DFT results

* Ga3AsS3 (Cm): DFT-HSE06 calculated lowest direct bandgap 1.91 eV
* Li7Si2O6(AsO4) (Pmn21): DFT-HSE06 calculated lowest direct bandgap 6.85 eV
* half-Heusler MgLiSb: DFT-HSE06 calculated lowest direct bandgap 2.20 eV
* BiAgK2Cl6 (Fm-3m): DFT-HSE06 calculated lowest direct bandgap 3.83 eV
* Ni2SbP3 (Pc): DFT-HSE06 calculated lowest direct bandgap 1.18 eV
* titanium disulfide (TiS2) (P2_1/m): DFT-PBE calculated lowest direct bandgap 0.31 eV
* Pa2BaO6 (P-3m1): r2SCANh calculated lowest direct bandgap 4.67 eV, crystallographic density D_x 8.70 g cm⁻³, energy relative to the most stable decomposition products -22 meV per atom
* CdLuRbF6 (P-3): DFT-HSE06 calculated lowest direct bandgap 6.83 eV
* FeMnYO4 (Imma): DFT-r2SCAN calculated lowest direct bandgap 0.57 eV
* Zn4NaAs3 (P-3m1): DFT-r2SCAN calculated lowest direct bandgap 0.77 eV
* Be2LaH7 (Cm): DFT-HSE06 calculated lowest direct bandgap 3.47 eV
* CuLi5Te3 (P3m1): HSEsol calculated lowest direct bandgap 2.70 eV, crystallographic density D_x 4.18 g cm⁻³, energy relative to the most stable decomposition products 27 meV per atom
* AuNa3S2 (R-3c): DFT-HSE06 calculated lowest direct bandgap 3.99 eV
* PdNiRb2F6 (Fm-3m): r2SCAN+U calculated lowest direct bandgap 2.29 eV
* CeP5O14 (P1): DFT-r2SCAN calculated lowest direct bandgap 1.00 eV
* Ac2CrH6 (Fm-3m): DFT-HSE06 calculated lowest direct bandgap 1.00 eV
* Th2AsON (P3m1): r2SCANh calculated lowest direct bandgap 1.86 eV, crystallographic density D_x 9.51 g cm⁻³, energy relative to the most stable decomposition products -23 meV per atom
* Be3OF4 (Amm2): DFT-HSE06 calculated lowest direct bandgap 10.40 eV
* ZrBa2O3F2 (P4/nmm): DFT-HSE06 calculated lowest direct bandgap 5.25 eV
* Au3Na2KAs2 (R-3m): DFT-HSE06 calculated lowest direct bandgap 0.76 eV
* AlFrHBr3 (P2_12_12_1): HSE06+D3 calculated lowest direct bandgap 6.40 eV, calculated band gap with SOC 6.27 eV, crystallographic density D_x 4.31 g cm⁻³, energy relative to the most stable decomposition products 10 meV per atom
* lutetium tantalate (LuTaO4) (P2_1): DFT-r2SCAN calculated lowest direct bandgap 3.80 eV
* CaAl2O(BO3)2 (R-3c): DFT-HSE06 calculated lowest direct bandgap 6.58 eV, crystallographic density D_x 2.41 g cm⁻³, energy relative to the most stable decomposition products 5 meV per atom
* LiRhSe2 (P-3m1): DFT-HSE06 calculated lowest direct bandgap 1.42 eV
* tantalum oxynitride (TaON) (R-3m): DFT-HSE06 calculated lowest direct bandgap 2.78 eV [experimental value: TaON (C2/m): smallest direct gap 2.59 eV (powder, optical)]
* CuLi4Cl5 (P2/m): DFT-HSE06 calculated lowest direct bandgap 4.43 eV
* OsMnLaO6 (P312): DFT-r2SCAN calculated lowest direct bandgap 1.25 eV
* wurtzite beryllium oxide (P6_3mc): DFT-HSE06 calculated lowest direct bandgap 9.64 eV, crystallographic density D_x 3.05 g cm⁻³ [experimental value: band gap 10.6 eV (wurtzite), density 3.02 g/cm³ (theoretical density)]
* NaNbB2O6 (R-3): DFT-r2SCAN calculated lowest direct bandgap 4.00 eV
* AlInP2 (Pmc2_1): r2SCANh calculated lowest direct bandgap 2.57 eV, crystallographic density D_x 3.70 g cm⁻³, energy relative to the most stable decomposition products 12 meV per atom [experimental value: Al0.5In0.5P (alloy, F-43m): smallest direct gap 2.61 eV (film, 6e+17 carriers per cm³, p-type cladding layer in laser structure, photoreflectance)]
* Lu10O23Se4 (P1): DFT-HSE06 calculated lowest direct bandgap 5.20 eV, crystallographic density D_x 7.78 g cm⁻³, energy relative to the most stable decomposition products 26 meV per atom
* TlInSnS4 (P2/m): DFT-HSE06 calculated lowest direct bandgap 1.97 eV